MoTa2AlC3 (Cm, monoclinic) by PBEsol -> density of states within about 0.4 eV of the Fermi energy 0.370 states/eV per atom
Cu2Si(10-10) surface (P-62m, hexagonal), film thickness 21.9 Å by LDA -> density of states within about 0.2 eV of the Fermi energy 0.271 states/eV per atom
CuGaSn (R-3m), (11-20) surface, 10.7 Å film by r2SCAN+rVV10 (remark: doubtful) -> density of states within about 0.2 eV of the Fermi energy 0.326 states/eV per atom
Sr2Ca4La (P3m1, trigonal) by PBEsol -> elastic constant C33 33.39 GPa, elastic constant C44 7.49 GPa, Voigt-Reuss-Hill Poisson ratio ν_VRH 0.316, aggregate compressional wave velocity V_P 3.146 km/s, S-wave velocity of the polycrystalline material 1.633 km/s, Debye temperature derived from elastic moduli 156.1 K
Ir3Ni3GeSi5 (Pmm2, orthorhombic) by revTPSS -> density of states within about 0.4 eV of the Fermi energy 0.311 states/eV per atom
PtPd4Bi (C2/m, monoclinic), Sn_Bi defect, 1 of 6 replaced by PBEsol -> density of states within about 0.4 eV of the Fermi energy 0.796 states/eV per atom
Sc8C2N3(110) surface (C2/m, monoclinic), film thickness 11.0 Å by HSE06 (remark: doubtful: it includes the strain energy of another functional's geometry) -> surface energy 1.74 J m-2
La3BiSe2(10-10) surface (P-3m1, trigonal), film thickness 11.4 Å by r²SCAN -> surface energy 0.98 J m-2
MnCoZn2(100) surface (I4/mmm, tetragonal), film thickness 7.3 Å by LDA -> net magnetization 1.15 Bohr magnetons per atom
TaWMo2S8 (Pm, monoclinic), neutral Mo_S defect (site 5 of 8), 24-atom simulation cell by r2SCAN+SOC -> density of states within about 0.4 eV of the Fermi energy 0.254 states/eV per atom
NaZnCdInS4 (Cm, monoclinic) by r²SCAN -> V/N 24.2 Å³ per atom
CaPt2B2C (I4/mmm), neutral Pt-on-B antisite, 30-atom cell by SOGGA -> density of states within about 0.4 eV of the Fermi energy 0.258 states/eV per atom
MgF2 (Pbcn), (010) surface, 5.6 Å film by HSE06 -> calculated band gap E_g 8.50 eV; vs experiment: bulk MgF2 (P42/mnm): band gap 12.2 eV
CdInSbS(11-20) surface (R3m, rhombohedral), film thickness 8.8 Å by r²SCAN -> electron affinity (EA) 3.82 eV
Ba3NiO4 (R-3c, rhombohedral), S_O defect (next to 6 Ba), 1 of 16 replaced by mBEEF -> total spin moment m_s of the cell 8 Bohr magnetons, maximum local spin moment 1.480 Bohr magnetons
Ti10PdSb5 (C2, monoclinic), neutral V_Ti defect (6-fold site), 32-atom simulation cell by PBEsol -> density of states within about 0.4 eV of the Fermi energy 1.071 states/eV per atom
Pt2AuGa2 (P4/mbm, tetragonal) by PBEsol -> bulk elastic modulus 187 GPa
ZnGa2S2Se2 (P1, triclinic) by r²SCAN -> Debye temperature derived from elastic moduli 300.7 K
TiTaMoRh (F-43m, cubic), Cr_Mo defect, 1 of 8 replaced by r²SCAN -> density of states within about 0.4 eV of the Fermi energy 0.505 states/eV per atom
Pt2PdNi3 (P3m1, trigonal) by PET-OMat-S (machine-learned potential) -> lowest zone-center optical phonon frequency (negative if imaginary) 44.77 cm⁻¹
In4GeS3(100) surface (I4/mmm, tetragonal), film thickness 8.4 Å by BEEF-vdW -> calculated band gap E_g 0.00 eV
Hf5NbPd4Al6 (Amm2, orthorhombic) by r2SCAN+SOC (remark: doubtful: it includes the strain energy of another functional's geometry) -> E_f -0.51 eV per atom
In2Ga2AsSb3 (P3m1), (11-20) surface, 11.0 Å film by SCAN+rVV10 -> electron affinity (EA) 4.15 eV
B20 RuGe, Be_Ru defect, x_Be = 12.5% by HSE06 -> calculated largest gap near E_F 0.378 eV, calculated energy separation between the highest filled and lowest empty states 0.378 eV; vs experiment: undoped RuGe (B20 cubic, P213): band gap 0.15 eV (ceramic, electrical resistivity)